First-principles data

r2SCAN+rVV10 gives VPt2Se4Te2 (space group #12) a volume of 22.7 Å3/atom.

SOGGA gives KBaSrLa3Ca6 (space group I4mm) a volume of 43.2 Å3/atom.

PET-MAD-S 1.6 (machine-learned potential) gives FrNa2AsO4 (space group I-42m) a volume of 17.7 Å3/atom.

HSEsol predicts that Zr2TaIr (space group #131) has a volume of 18.1 Å3/atom.

vdW-DF2 gives strontium magnesium fluoride (space group #88) a volume of 15.0 Å3/atom. Experiment gives SrMgF4 (P21) a volume of 13.31 Å³/atom (298 K, diffraction).

r2SCAN+rVV10 predicts that Hg2IrCu3 (space group #166) has a volume of 15.0 Å3/atom.

SevenNet-l3i5 (machine-learned potential) predicts that GaTaO4 (space group Cmmm) (+2% uniaxial strain along [010]) has a volume of 11.5 Å3/atom.

EAM (force field) gives MgPd3Co2 (space group #164) a volume of 14.9 Å3/atom.

SCAN gives BaWO3 (space group #221) a volume of 13.2 Å3/atom.

Stillinger-Weber (force field) predicts that 6H-zinc(II) sulfide (pressure: 1.5 GPa) has a volume of 19.4 Å3/atom. Experimentally, ZnS (16-layer polytype, P63mc) at ambient pressure has a volume of 19.78 Å³/atom (diffraction).

SevenNet-l3i5 (machine-learned potential) predicts that YLuCo2 (space group Pm) has a volume of 19.2 Å3/atom.

PET-OMat-S (machine-learned potential) predicts that TaV3CN (space group #8) has a volume of 11.6 Å3/atom.

DFT-PBEsol predicts that MgCd3SeTe3 (space group #156) has a volume of 32.4 Å3/atom.

MACE-MPA-0 (machine-learned potential) predicts that SrCd2PtPb (space group #107) has a volume of 26.7 Å3/atom.

SCAN+rVV10 predicts that arsenic oxychloride (space group #129) has a volume of 15.6 Å3/atom.

SevenNet-l3i5 (machine-learned potential) predicts that K2RbErI6 (space group #146) has a volume of 51.8 Å3/atom.

DFT-PBEsol gives LuMnNO (space group #123) (remark: not the ground state) a volume of 11.7 Å3/atom.

MACE-MPA-0 (machine-learned potential) predicts that Ge4O2SBr2 (space group #12) has a volume of 22.0 Å3/atom.

PET-OMat-S+D3(BJ) (machine-learned potential) predicts that HfSSe (space group P3m1) (-2.4% biaxial strain in the (0001) plane) has a volume of 22.0 Å3/atom.

DFT-r2SCAN gives Mg4SeTe3 (space group #160) (-2.4% (0001) biaxial strain) a volume of 30.9 Å3/atom.

DFT-PBEsol predicts that Pt3Cd (space group Pm-3m) has a volume of 15.7 Å3/atom.

rVV10 predicts that TiTaS (space group #129) has a volume of 17.4 Å3/atom.

DFT-PBEsol gives Hf3C2N (space group P-3m1) a volume of 12.0 Å3/atom.

SevenNet-l3i5 (machine-learned potential) predicts that LaRu2B2 (space group #70) has a volume of 15.3 Å3/atom.

r2SCAN+rVV10 gives Pb2Si3 (space group C2/m) a volume of 26.7 Å3/atom.

r2SCAN+rVV10 predicts that NaMgLaAg (space group F-43m) has a volume of 26.5 Å3/atom.

DFT-HSE06 gives TaAl2 (space group #180) (pressure: 10 GPa) a volume of 15.6 Å3/atom.

PET-MAD-S 1.6 (machine-learned potential) gives Al2SiS (space group I-42d) (-2% uniaxial strain along [100]) a volume of 21.5 Å3/atom.

DFT-r2SCAN predicts that CaCuGa2Ge (space group #107) has a volume of 18.3 Å3/atom.

PET-OMAD-S (machine-learned potential) predicts that SnGe (space group P63mc) (+0.5% uniaxial strain along [0001]) has a volume of 28.6 Å3/atom.

r2SCAN+D3(BJ)-ATM predicts that Ba2V3O9 (space group #4) (+1.5% [001] uniaxial strain) has a volume of 14.8 Å3/atom. When unstrained Ba2V3O9 (P21) is measured, the volume is 14.70 Å³/atom (diffraction).

DFT-r2SCAN predicts that CuSn2GaO4 (space group #12) has a volume of 14.0 Å3/atom.